Simulation summary

We ran DFT-r2SCAN on Al2TeS2 [#9] and found that its V/N is 24.7 Å³/atom. When Li3Zn [#194] is calculated with DFT-r2SCAN, the near-Fermi-level density of states (DOS, window half-width ≈ 0.2 eV) is 0.365 states/eV per atom. We ran mBEEF on SrPdBr6 [#166] and found that its computed minimum direct energy gap is 0.973 eV. When Hg7S2Se2Te3 [R3m] is calculated with Stillinger-Weber (force field), the lowest zone-centre optic mode frequency (negative when imaginary) is 17.51 cm-1. We ran HISS on In4GaAsSb4 [#160] (at 4.5 GPa) (remark: doubtful) and found that its computed minimum direct energy gap is 0.472 eV. When La3MnSb [#99] is calculated with DFT-r2SCAN, the ΔHf is -0.45 eV/atom. When Y2CuZnBi2O2 [P-4m2] is calculated with r2SCAN+rVV10, the V/N is 19.6 Å³/atom. When KCl2F [#123] (constrained to the RbCl2F lattice) is calculated with DFT (LDA) (remark: without LO-TO splitting), the highest-frequency Γ mode without LO–TO splitting is 450 cm-1. When Y2ZrO5 [#36] (constrained to the Bi2ZrO5 lattice) is calculated with DFT-PBEsol, the lowest zone-centre optic mode frequency (negative when imaginary) is 46.59 cm-1, the average ε∞ is 3.977 and the isotropically averaged refractive index n(λ → ∞) is 1.994. We ran DFT-r2SCAN on BiGaO3 [#8] and found that its electron effective mass m* is 0.39 m_e. When ScIn2AlN4 [R-3m] is calculated with DFT-PBEsol (remark: without LO-TO splitting), the highest-frequency Γ mode without LO–TO splitting is 635 cm-1. As measured, InGa3N4 (alloy, P63mc) has a band gap of 2.55 eV (film, 105 nm, 295 K, optical transmission). When InGa3N4 [Amm2] is calculated with GLLB-SC, the computed minimum direct energy gap is 1.682 eV. We ran DFT-PBEsol on Y4Se5S [#2] and found that its average ε∞ is 7.788 and its isotropically averaged refractive index n(λ → ∞) is 2.791. We ran PET-MAD-S 1.6 (machine-learned potential) on Ag2Cu3Al2 [#12] and found that its V/N is 13.9 Å³/atom. We ran DFT-r2SCAN on LuSbO4 [#88] and found that its ΔHf is -2.55 eV/atom. In experiments on HgTe (zinc blende, F-43m), the highest zone-centre phonon is 116 cm⁻¹ (film, 1.5 K, resonant Raman scattering). We ran Stillinger-Weber (force field) on zincblende HgTe ((001) biaxial strain, ε∥ = +2.4%, ε⊥ = 0) (remark: without LO-TO splitting) and found that its highest-frequency Γ mode without LO–TO splitting is 163 cm-1. We ran SevenNet-0 (machine-learned potential) on LiRuBr4 [#82] and found that its shear modulus (VRH average) is 4.74 GPa, its aggregate Young's modulus Y (VRH) is 12.34 GPa, its elastic stiffness constant C11 is 12.52 GPa, its elastic stiffness constant C12 is 7.30 GPa, its elastic stiffness constant C13 is 9.65 GPa and its elastic stiffness constant C33 is 20.25 GPa. We ran DFT-r2SCAN on Zr2VSi2 [#127] (constrained to the Nb2VSi2 lattice) and found that its electron-phonon resistivity at 300 K is 13.2 μΩ cm. When ω-Ti (uniaxial strain ∥ [1-100]: -2.4%) is calculated with DFT-HSE06 (remark: without LO-TO splitting), the highest-frequency Γ mode without LO–TO splitting is 253 cm-1. We ran HISS on HfAlC2 [#123] (uniaxial strain ∥ [001]: +1.2%) (remark: without LO-TO splitting) and found that its highest-frequency Γ mode without LO–TO splitting is 653 cm-1. We ran DFT-HSE06 on wolframite-type NiMoO4 [#13] ((010) biaxial strain, ε = +2%) (remark: not the ground state) and found that its longest center-to-vertex distance in the Ni coordination polyhedron is 2.103 Å and its lattice strain Δd/d0 of the (010) planes is -1.826 %. When Cu2HgSnTe3Se [#8] is calculated with DFT-PBEsol, the ΔHf is -0.14 eV/atom. When V4Cu2CN [P-3m1] is calculated with DFT-HSE06, the V/N is 11.2 Å³/atom. We ran DFT-PBEsol on SrGdAu2Ga2 [P-3m1] and found that its lowest zone-centre optic mode frequency (negative when imaginary) is 67.75 cm-1.